DFT results

Task: estimate the r2SCAN meta-GGA result for a lutetium atom occupying an yttrium lattice site (Lu<sub>Y</sub>) in cubic F<sub>6</sub>GaY (space group Fm-3m) (1/8 substitution).
Answer: a 8.100 angstrom, mean distance between the dopant and its 6 nearest neighbours 2.136 angstrom and change in cell volume per atom -0.397 %

Q: What does r2SCAN meta-GGA give for a boron atom occupying a carbon lattice site (B<sub>C</sub>) in hexagonal AuC<sub>2</sub>Cr<sub>4</sub>Ga (space group P-6m2) (1/8 substitution) (remark: doubtful)?
A: The a is 2.914 angstrom, the c-axis length is 12.84 angstrom, the mean distance between the dopant and its 6 nearest neighbours is 2.020 angstrom and the change in cell volume per atom is 4.302 %.

Q: What does r2SCAN meta-GGA give for a bismuth atom occupying a sulfur lattice site (Bi<sub>S</sub>) (next to 1 Ag, 1 Cd and 2 In) in monoclinic AgCd<sub>2</sub>InS<sub>4</sub> (space group Cm) (1/16 substitution)?
A: The a is 15.15 angstrom, the cell length b is 4.192 angstrom, the c-axis length is 7.190 angstrom, the mean distance between the dopant and its 4 nearest neighbours is 2.838 angstrom and the change in cell volume per atom is 2.184 %.

Task: estimate the r2SCAN meta-GGA result for tetragonal germanium(IV) sulfide (space group I-42d).
Answer: a 5.665 angstrom and c-axis length 9.031 angstrom
In the lab, it shows a = 5.48, c = 9.143 Å (diffraction).

Q: What does r2SCAN meta-GGA give for tetragonal Al<sub>2</sub>CuPt<sub>2</sub> (space group P4/mbm)?
A: The a is 7.255 angstrom and the c-axis length is 2.806 angstrom.

Task: estimate the r2SCAN meta-GGA result for Zn substituting for Ag in LaAgMo2O8 (space group I-4) (1 in 4).
Answer: a 5.350 angstrom, c-axis length 11.50 angstrom, mean distance between the dopant and its 8 nearest neighbours 2.453 angstrom and change in cell volume per atom -1.570 %

Task: estimate the r2SCAN meta-GGA result for a vanadium atom occupying a titanium lattice site in hexagonal titanium(II) sulfide (space group P6<sub>3</sub>/mmc) (1/18 substitution).
Answer: a 3.263 angstrom, c-axis length 6.394 angstrom, mean distance between the dopant and its 6 nearest neighbours 2.450 angstrom and change in cell volume per atom -0.589 %

Q: What does HSE06 hybrid DFT give for a molybdenum atom occupying a phosphorus lattice site (Mo<sub>P</sub>) (site 2 of 2) in monoclinic CaN<sub>4</sub>P<sub>2</sub> (space group Cc) (1/8 substitution)?
A: The a is 7.202 angstrom, the cell length b is 11.83 angstrom, the c-axis length is 5.338 angstrom, the mean distance between the dopant and its 4 nearest neighbours is 1.877 angstrom and the change in cell volume per atom is 5.997 %.

Q: What does r2SCAN meta-GGA give for an antimony atom occupying a magnesium lattice site (Sb<sub>Mg</sub>) (site 1 of 2) in monoclinic Cd<sub>6</sub>Mg<sub>2</sub>S<sub>3</sub>Se<sub>5</sub> (space group Cm) (1/4 substitution)?
A: The a is 28.81 angstrom, the cell length b is 4.274 angstrom, the c-axis length is 7.371 angstrom, the mean distance between the dopant and its 4 nearest neighbours is 2.846 angstrom and the change in cell volume per atom is 1.835 %.

Task: estimate the r2SCAN meta-GGA result for Ga substituting for Ge in Ca2GeS4 (space group Ama2) (1 in 4).
Answer: a 9.485 angstrom, cell length b 9.882 angstrom, c-axis length 6.913 angstrom, mean distance between the dopant and its 4 nearest neighbours 2.276 angstrom and change in cell volume per atom -0.535 %

Task: estimate the GGA-PBEsol result for tetragonal AuNi<sub>8</sub> (space group I4/mmm).
Answer: a 7.536 angstrom and c-axis length 3.533 angstrom

Task: estimate the r2SCAN meta-GGA result for a germanium atom occupying a tin lattice site (Ge<sub>Sn</sub>) (site 1 of 2) in tetragonal InSn<sub>3</sub>Te<sub>4</sub> (space group P4/mmm) (1/12 substitution).
Answer: a 4.454 angstrom, c-axis length 12.71 angstrom, mean distance between the dopant and its 6 nearest neighbours 3.074 angstrom and change in cell volume per atom -1.085 %

Task: estimate the HSE06 hybrid DFT result for rhombohedral Bi<sub>6</sub>MoO<sub>12</sub> (space group R-3).
Answer: a 10.47 angstrom and c-axis length 9.340 angstrom

Task: estimate the r2SCAN+D3(BJ) result for W3VS5Se3 (space group P3m1).
Answer: a 3.216 angstrom and c-axis length 25.16 angstrom

Task: estimate the r2SCAN meta-GGA result for O substituting for N in Sr2RhPtN (space group P4/mmm) (16.7% O).
Answer: a 5.320 angstrom, c-axis length 3.754 angstrom, mean distance between the dopant and its 2 nearest neighbours 1.990 angstrom and change in cell volume per atom -0.331 %

Task: estimate the r2SCAN meta-GGA result for a cadmium atom occupying a lithium lattice site (Cd<sub>Li</sub>) in tetragonal LiNi<sub>2</sub>P<sub>2</sub> (space group I4/mmm) (1/5 substitution).
Answer: a 3.788 angstrom, c-axis length 9.057 angstrom, mean distance between the dopant and its 16 nearest neighbours 2.928 angstrom and change in cell volume per atom 1.978 %